{"compound": "KF", "space_group": "Fm-3m", "system": "at 10 GPa", "measured": "KF (Fm-3m) at ambient pressure: volume 19.11 Å³/atom (diffraction)", "method": "AM05", "atomic volume [Å3/atom]": 15.8}